Q: What does PBEsol give for trigonal BaY2Se3 in P-3m1 (C2/m atomic arrangement)?
A: The D(E) averaged from about 0.4 eV below to about 0.4 eV above E_F is 0.425 states/eV per atom.

Task: estimate the HSE06 result for trigonal SnSb4Te7 in P-3m1.
Answer: theoretical direct band gap 0.431 eV

Task: estimate the r²SCAN result for hexagonal Co3Si in P63/mmc (+1.5% axial strain in the [1-100] direction).
Answer: average volume per atom 10 Å³/atom

Task: estimate the r²SCAN result for Fe2Co2Si in R-3m.
Answer: net magnetization 1.6 μ_B/atom

Q: What does r²SCAN give for tetragonal ZrPd5Ag2 in I4/mmm?
A: The average volume per atom is 16 Å³/atom.

Task: estimate the HSE06 result for Sn2LaTaO6 in R-3.
Answer: C33 96.17 GPa, C44 53.68 GPa, Poisson's ratio (Hill) 0.296, longitudinal wave speed c_L in a polycrystal 3.863 km/s, isotropic aggregate V_S 2.079 km/s and Debye temperature from elastic constants 277.6 K

Q: What does TM give for tetragonal MgHfPtZn in P-42m (remark: doubtful: it includes the strain energy of another functional's geometry)?
A: The configurational energy (F-43m ordering taken as zero) is 21.36 meV per atom.

Q: What does PBEsol give for orthorhombic Li2TlGaSe4 in Fmm2?
A: The configurational energy (I-4 ordering taken as zero) is 8.126 meV per atom.

Task: estimate the HSE06+D3 result for cubic neon (Ne) in Fm-3m.
Answer: theoretical band gap E_g 14.7 eV
Experimentally, Ne (Fm-3m) has a band gap of 21.58 eV (at an unstated temperature, by optical transmission, on a film).

Task: estimate the Stillinger-Weber (force field) result for trigonal ordered Cd0.5Hg0.5S0.25Te0.75 in P3m1 ((0001) plane strained biaxially by +0.5%).
Answer: energy difference ΔE with respect to the unstrained lattice 0.423 meV per atom and average of the two in-plane principal stresses (tension taken as positive) 0.429 GPa

Q: What does PBEsol give for rhombohedral MgLa2ZrO6 in R-3 ((0001) plane strained biaxially by +1.5%) (remark: doubtful)?
A: The CBM effective mass is 2.02 m₀.

Q: What does r²SCAN give for trigonal Al3NiRh in P3m1?
A: The C33 is 304.2 GPa, the C44 is 82.66 GPa, the Poisson's ratio (Hill) is 0.274, the longitudinal wave speed c_L in a polycrystal is 6.808 km/s, the isotropic aggregate V_S is 3.799 km/s and the Debye temperature from elastic constants is 516.7 K.